In the lab, Rb2CuCl4 (Cmce) shows a = 15.534, b = 7.197, c = 7.187 Å (diffraction, on the paper's own axes). DFT (PBEsol) gives Rb2CuCl4 [Cmce] (+1% equibiaxial strain in (001)) a lattice constant a of 15.72 Å, a lattice constant b of 7.066 Å, a lattice constant c of 6.953 Å, a density of 3.236 g/cm³, a mean distance to the nearest neighbour of 2.592 Å and a shortest distance from Rb to its first shell of neighbours of 3.301 Å.

DFT (PBEsol) gives Pb4HfZrSn2O12 [Amm2] (-1% equibiaxial strain in (100)) a lattice constant a of 8.215 Å, a lattice constant b of 8.122 Å, a lattice constant c of 8.273 Å, a density of 9.193 g/cm³, a mean distance to the nearest neighbour of 2.124 Å and a shortest distance from O to its first shell of neighbours of 1.972 Å.

DFT (r2SCAN) predicts that a sheet of GeSnS2Se2 (uniaxial ε = -2.4% along the shortest lattice translation) has a lattice constant a of 3.552 Å, a lattice constant b of 6.338 Å, a mean distance to the nearest neighbour of 2.502 Å, a height between the outermost atoms of 3.120 Å, a shortest distance from S to its first shell of neighbours of 2.437 Å and a longest distance from S to its first shell of neighbours of 2.573 Å.

In experiments on Ni2In (NiAs type, P63/mmc) at ambient pressure, a = 4.18, c = 5.15 Å (composition may deviate from nominal). DFT (PBE) predicts that hexagonal Ni2In [P63/mmc] (at 4 GPa) has a lattice constant a of 4.282 Å, a lattice constant c of 5.202 Å, a density of 9.337 g/cm³, a mean distance to the nearest neighbour of 2.515 Å, a shortest distance from Ni to its first shell of neighbours of 2.472 Å and a longest distance from Ni to its first shell of neighbours of 2.793 Å.

DFT (PBEsol) predicts that Mg5In2 [C2/m] has a lattice constant a of 15.76 Å, a lattice constant b of 6.151 Å, a lattice constant c of 7.347 Å, a density of 3.678 g/cm³, a mean distance to the nearest neighbour of 2.944 Å and a β of the conventional cell of 117.1 °.

DFT (PBEsol) gives CoAgAl2 [P4/mmm] (-2% equibiaxial strain in (001)) a lattice constant a of 2.793 Å, a lattice constant c of 6.920 Å, a density of 6.791 g/cm³, a mean distance to the nearest neighbour of 2.525 Å, a shortest distance from Co to its first shell of neighbours of 2.435 Å and a longest distance from Co to its first shell of neighbours of 2.435 Å.

PBE+D3(BJ) gives MoSeTe [R3m] (+2% equibiaxial strain in (0001)) a lattice constant a of 3.458 Å, a lattice constant c of 19.41 Å, a density of 7.500 g/cm³, a mean distance to the nearest neighbour of 2.607 Å, a shortest distance from Te to its first shell of neighbours of 2.715 Å and a longest distance from Te to its first shell of neighbours of 2.715 Å.

Measurements on Pb2ScTaO6 (Fm-3m) find a = 8.136 Å (powder X-ray diffraction). DFT (PBE) gives cubic Pb2ScTaO6 a lattice constant a of 8.203 Å, a density of 8.859 g/cm³ and a mean distance to the nearest neighbour of 2.190 Å.

DFT (PBEsol) predicts that WMoO6 [P21/m] (-0.5% equibiaxial strain in (001)) has a lattice constant a of 3.944 Å, a lattice constant b of 5.276 Å, a lattice constant c of 10.65 Å, a density of 5.630 g/cm³, a mean distance to the nearest neighbour of 1.818 Å and a shortest distance from O to its first shell of neighbours of 1.719 Å.

DFT (PBE) gives V6Mn2Fe9B5 [Cm] a lattice constant a of 10.75 Å, a lattice constant b of 7.514 Å, a lattice constant c of 6.501 Å and a β of the conventional cell of 120.3 °.

DFT-LDA gives Ti4VCrC4 [C2/m] (-1.2% equibiaxial strain in (001)) a lattice constant a of 14.17 Å, a lattice constant b of 2.929 Å, a lattice constant c of 5.065 Å, a density of 5.451 g/cm³, a mean distance to the nearest neighbour of 2.032 Å and a shortest distance from C to its first shell of neighbours of 2.026 Å.

DFT (PBEsol) gives Ta3SbO10 [Pm] (under uniaxial strain of +0.8% in the [100] direction) a lattice constant a of 5.326 Å, a lattice constant b of 3.539 Å, a lattice constant c of 12.39 Å, a density of 5.861 g/cm³, a mean distance to the nearest neighbour of 1.880 Å and a shortest distance from O to its first shell of neighbours of 1.823 Å.

DFT (PBEsol) predicts that InGa2As3 [I-4m2] (+0.8% equibiaxial strain in (001)) has a lattice constant a of 4.131 Å, a lattice constant c of 17.34 Å, a density of 5.374 g/cm³, a mean distance to the nearest neighbour of 2.499 Å, a shortest distance from As to its first shell of neighbours of 2.475 Å and a longest distance from As to its first shell of neighbours of 2.611 Å.

DFT (PBE) predicts that CoPt2PdSi4 [Pm] (-2% equibiaxial strain in (100)) has a lattice constant a of 5.554 Å, a lattice constant b of 3.437 Å, a lattice constant c of 5.875 Å, a density of 9.888 g/cm³, a mean distance to the nearest neighbour of 2.356 Å and a shortest distance from Pt to its first shell of neighbours of 2.407 Å.

DFT (PBE) predicts that Sn2GeSe3 [P-3m1] (-1.5% equibiaxial strain in (0001)) has a lattice constant a of 4.127 Å, a lattice constant c of 10.43 Å, a density of 5.901 g/cm³, a mean distance to the nearest neighbour of 2.928 Å, a shortest distance from Ge to its first shell of neighbours of 2.857 Å and a longest distance from Ge to its first shell of neighbours of 2.857 Å.

In experiments on SiC (R3m), a = 3.073, c = 128.17 Å (51R) and the density is 3.218 g/cm³ (51R, 300 K). DFT (r2SCAN) predicts that 51R-SiC has a lattice constant a of 3.078 Å, a lattice constant c of 128.4 Å, a density of 3.225 g/cm³, a mean distance to the nearest neighbour of 1.884 Å and a shortest distance from Si to another atom of 1.883 Å.